With DFT (PBEsol), we obtain for Ba₂TiPbO₆ in P4/mmm an elastic constant C33 of 263.3 GPa, an elastic constant C44 of 80.61 GPa, a Poisson's ratio (Hill average) of 0.250, a longitudinal speed of sound in a polycrystal of 5.909 km/s, a transverse speed of sound in a polycrystal of 3.412 km/s and an elastic Debye temperature of 467.1 K.
Calculations on Ga2SeS in P-3m1 with DFT-LDA yield an elastic constant C33 of 37.93 GPa, an elastic constant C44 of 9.07 GPa and a Poisson's ratio (Hill average) of 0.253.
Calculations on Ge₃S₄Se₂ in P-3m1 with PBE+D3(BJ) yield an elastic constant C33 of 34.65 GPa, an elastic constant C44 of 10.86 GPa and a Poisson's ratio (Hill average) of 0.260.
Calculations on InGa2Al3N6 in P31m with r²SCAN+D3(BJ) yield an elastic constant C33 of 380.8 GPa, an elastic constant C44 of 94.61 GPa, a Poisson's ratio (Hill average) of 0.268, a Vickers hardness (empirical estimate) of 16.34 GPa, a longitudinal speed of sound in a polycrystal of 8.192 km/s and a transverse speed of sound in a polycrystal of 4.613 km/s.
With DFT (PBE), we obtain for KAuSeO₆ in P312 an elastic constant C33 of 48.59 GPa, an elastic constant C44 of 13.51 GPa, a Poisson's ratio (Hill average) of 0.287, a longitudinal speed of sound in a polycrystal of 4.245 km/s, a transverse speed of sound in a polycrystal of 2.320 km/s and an elastic Debye temperature of 309.6 K.
Calculations on molybdenum dinitride in P6₃/mmc with DFT (r2SCAN) yield an elastic constant C33 of 1001 GPa, an elastic constant C44 of 217.7 GPa, a Poisson's ratio (Hill average) of 0.244, a longitudinal speed of sound in a polycrystal of 9.393 km/s, a transverse speed of sound in a polycrystal of 5.468 km/s and an elastic Debye temperature of 853.7 K.
With DFT (PBEsol), we obtain for Ga2AlSb3 in I-4m2 an elastic constant C33 of 80.77 GPa, an elastic constant C44 of 38.19 GPa, a Poisson's ratio (Hill average) of 0.257, a Vickers hardness (empirical estimate) of 4.587 GPa, a longitudinal speed of sound in a polycrystal of 4.268 km/s and a transverse speed of sound in a polycrystal of 2.440 km/s.
With DFT-LDA, we obtain for SnGe₂S₃ in P3m1 an elastic constant C33 of 60.65 GPa, an elastic constant C44 of 46.56 GPa, a Poisson's ratio (Hill average) of 0.256, a longitudinal speed of sound in a polycrystal of 4.432 km/s, a transverse speed of sound in a polycrystal of 2.540 km/s and an elastic Debye temperature of 307.9 K.
With DFT (PBEsol), we obtain for chalcopyrite magnesium silicon diphosphide an elastic constant C33 of 78.47 GPa, an elastic constant C44 of 50.04 GPa, a Poisson's ratio (Hill average) of 0.315, a longitudinal speed of sound in a polycrystal of 7.188 km/s, a transverse speed of sound in a polycrystal of 3.739 km/s and an elastic Debye temperature of 453.6 K.
In experiments on ZnSe (F-43m), the longitudinal speed of sound is 4.58 km/s, the transverse speed of sound is 2.46 km/s and the Debye temperature is 276 K (calorimetric, T→0 limit from published cryogenic heat capacities). In experiments on ZnSe (zinc blende, F-43m), the Poisson's ratio is 0.28. Calculations on 2H-zinc monoselenide with PBE+D3(BJ) yield an elastic constant C33 of 120.8 GPa, an elastic constant C44 of 22.00 GPa, a Poisson's ratio (Hill average) of 0.315, a longitudinal speed of sound in a polycrystal of 4.333 km/s, a transverse speed of sound in a polycrystal of 2.250 km/s and an elastic Debye temperature of 264.2 K.
As measured, LaAlGe (I41md) has a Debye temperature of 436 K (LaPtSi-type tetragonal, calorimetric, heat capacity). Calculations on lanthanum aluminum germanide in I4₁md with DFT (r2SCAN) yield an elastic constant C33 of 172.5 GPa, an elastic constant C44 of 59.06 GPa, a Poisson's ratio (Hill average) of 0.225, a longitudinal speed of sound in a polycrystal of 5.062 km/s, a transverse speed of sound in a polycrystal of 3.016 km/s and an elastic Debye temperature of 346.6 K.
Calculations on NaAlTe₂ in I4/mcm with DFT (PBEsol) yield an elastic constant C33 of 78.77 GPa, an elastic constant C44 of 12.81 GPa and a Poisson's ratio (Hill average) of 0.343.
Calculations on BaCa₂As₂ in P-3m1 with DFT-LDA yield an elastic constant C33 of 54.27 GPa and an elastic constant C44 of 32.33 GPa.
With DFT-LDA, we obtain for InGaN₂ in P-4m2 an elastic constant C33 of 218.0 GPa, an elastic constant C44 of 101.8 GPa, a Poisson's ratio (Hill average) of 0.308, a Vickers hardness (empirical estimate) of 10.72 GPa, a longitudinal speed of sound in a polycrystal of 6.160 km/s and a transverse speed of sound in a polycrystal of 3.246 km/s.
Calculations on CaMgNH in I41md with PBE+D3(BJ) yield an elastic constant C33 of 102.8 GPa, an elastic constant C44 of 55.87 GPa, a Poisson's ratio (Hill average) of 0.180, a longitudinal speed of sound in a polycrystal of 7.721 km/s, a transverse speed of sound in a polycrystal of 4.821 km/s and an elastic Debye temperature of 672.6 K.
Calculations on Ga₂Se₂Te in R-3m with DFT-LDA yield an elastic constant C33 of 43.24 GPa and an elastic constant C44 of 13.05 GPa.